DFT results

Formula  Symmetry  Case  Method  Remark  Result  measured
Cd2Zn2STe3  Pm  -  PET-OMAD-S (machine-learned potential)  -  volume 29 A^3/atom  -
HfZrS4  -  sheet, +0.8% uniaxial strain along a shortest lattice vector  DFT-LDA  doubtful  average electron effective mass 0.39 m_e  -
Ni<sub>2</sub>AgCuAl<sub>2</sub>  Amm2  -  MACE-MPA-0 (machine-learned potential)  -  lowest zone-centre optic mode frequency (negative when imaginary) -45.84 cm⁻¹  -
pyrite-type MgTe<sub>2</sub>  -  -  PBE+D3  -  calculated bandgap energy 1.0 eV  -
rocksalt MgS  Fm-3m  -  HSE06@PBE  -  calculated smallest valence-to-conduction band gap at the same k-point 4.744 eV  -
Mn<sub>3</sub>SnO  R-3m  on the lattice of Mn3SnC  DFT-LDA  -  net spin moment 0.0 μB per atom  -
tetragonal BaTiO<sub>3</sub>  P4mm  -  DFT (PBEsol)  without LO-TO splitting  highest-frequency Γ mode without LO–TO splitting 523 cm⁻¹  highest zone-centre phonon 519 cm⁻¹ (polycrystal, Raman)
Sc<sub>2</sub>AlN<sub>3</sub>  Immm  +3% biaxial strain in the (001) plane  DFT (r2SCAN)  -  a 3.164 Å; lattice parameter b 4.579 Å; cell length c 9.106 Å; density 4.001 g cm⁻³; average nearest-neighbor distance 2.157 Å; shortest N–neighbor distance in the first coordination shell 2.121 Å  -
Heusler Rh<sub>2</sub>CuSn  -  -  DFT (PBEsol)  -  lowest zone-centre optic mode frequency (negative when imaginary) 164.9 cm⁻¹  -
B1 CsBr  -  -3% biaxial strain in the (001) plane  PBEsol+D3(BJ)  -  lowest zone-centre optic mode frequency (negative when imaginary) 80.13 cm⁻¹  -
NaGaS2  I4/mcm  -  DFT (PBEsol)  -  density 3.305 g cm⁻³; average nearest-neighbor distance 2.503 Å; a 7.182 Å; cell length c 6.111 Å  -
HgIn  R-3m  -1.5% biaxial strain in the (0001) plane  DFT (PBE)  -  volume 27 A^3/atom  unstrained HgIn (R-3m): volume 24.12 Å³/atom (diffraction)
InGa<sub>3</sub>Se<sub>3</sub>S  P3m1  -  DFT-LDA  doubtful: it includes the strain energy of another functional's geometry  formation energy from the elements -0.6 eV atom⁻¹  -
orthorhombic BaPbO<sub>3</sub>  -  -  r2SCAN+D3(BJ)  -  calculated bandgap energy 0.3 eV  -
B1 MgO  -  -  DFT-LDA  without LO-TO splitting  highest-frequency Γ mode without LO–TO splitting 416 cm⁻¹  highest zone-centre phonon 396.5 cm⁻¹ (rocksalt, single crystal, 295 K, infrared reflectance)
Al<sub>3</sub>AsSb<sub>2</sub>  Imm2  on the lattice of Ga3AsSb2  DFT (PBE)  -  calculated bandgap energy 1.0 eV  -
Li<sub>3</sub>ScGa<sub>2</sub>S<sub>6</sub>  -  two-dimensional crystal  DFT (PBE)  -  electron affinity χ 4.5 eV  -
zincblende BeTe  -  -  DFT (r2SCAN)  -  calculated bandgap energy 2.4 eV  band gap 2.8 eV (indirect)
Sb2GaAs3  Imm2  on the lattice of In2GaAs3  DFT (r2SCAN)  -  calculated bandgap energy 0.0 eV  -
C  -  two-dimensional crystal  DFT (PBE)  -  mean 2D Young's modulus 341.9 N/m  -
GeSi<sub>3</sub>O<sub>8</sub>  C2  -1% uniaxial strain along [010]  HSE06@PBE  -  calculated bandgap energy 6.7 eV  -
SnS  Pnma  -  DFT (PBEsol)  -  G<sub>H</sub> 24.63 GPa; modulus of elasticity (Hill average) 60.89 GPa; Poisson's ratio (Hill) 0.236; v<sub>L</sub> (polycrystal) 3.657 km s⁻¹; polycrystalline shear wave velocity 2.149 km s⁻¹  shear modulus 14.5 GPa (ultrasonic pulse echo), Young's modulus 39.6 GPa (ultrasonic pulse echo), Poisson's ratio 0.37 (ultrasonic pulse echo), longitudinal speed of sound 3715 m/s, or 3.715 km/s (ultrasonic pulse echo), transverse speed of sound 1701 m/s (ultrasonic pulse echo)
C15 ZrMn<sub>2</sub>  Fd-3m  -  SevenNet-0 (machine-learned potential)  without LO-TO splitting  highest-frequency Γ mode without LO–TO splitting 252 cm⁻¹  -
CsCu<sub>3</sub>S<sub>2</sub>  P-3m1  -  DFT (PBE)  -  formation energy from the elements -0.6 eV atom⁻¹  -
Ga<sub>2</sub>AlSbAs<sub>2</sub>  Cm  -1% biaxial strain in the (001) plane  DFT (PBEsol)  -  reciprocal of the direction-averaged inverse hole effective mass 0.106 m_e; strain energy 1.916 meV/atom; mean in-plane stress σ<sub>∥</sub> (positive = tensile) -1.204 GPa  -
ZrTe<sub>2</sub>  Fd-3m  -  DFT (PBEsol)  -  volume 30 A^3/atom  -
alpha-CuAlCl<sub>4</sub>  -  -  DFT (PBEsol)  -  reciprocal of the direction-averaged inverse hole effective mass 2.529 m_e  -
ZnMn<sub>3</sub>O<sub>7</sub>  R-3  -2% biaxial strain in the (0001) plane  DFT (PBEsol)  -  volume 10 A^3/atom  -
Zn<sub>4</sub>SSe<sub>3</sub>  P4/mmm  -  SevenNet-l3i5 (machine-learned potential)  -  volume 19 A^3/atom  -
NaAg2AsS4  I-42m  -  SevenNet-l3i5 (machine-learned potential)  -  G<sub>H</sub> 8.86 GPa; modulus of elasticity (Hill average) 24.52 GPa; stiffness matrix element C11 50.85 GPa; stiffness matrix element C12 35.21 GPa; stiffness matrix element C13 32.36 GPa; stiffness matrix element C33 33.65 GPa  -
trigonal Se  P3221  -2.25% uniaxial strain along [11-20], other dimensions held  r2SCAN+rVV10  -  average electron effective mass 0.19 m_e  -
CdZnTe<sub>2</sub>  Pmn2<sub>1</sub>  -1% biaxial strain in the (001) plane  MACE-MPA-0 (machine-learned potential)  -  strain energy 1.714 meV/atom; mean in-plane stress σ<sub>∥</sub> (positive = tensile) -0.837 GPa  -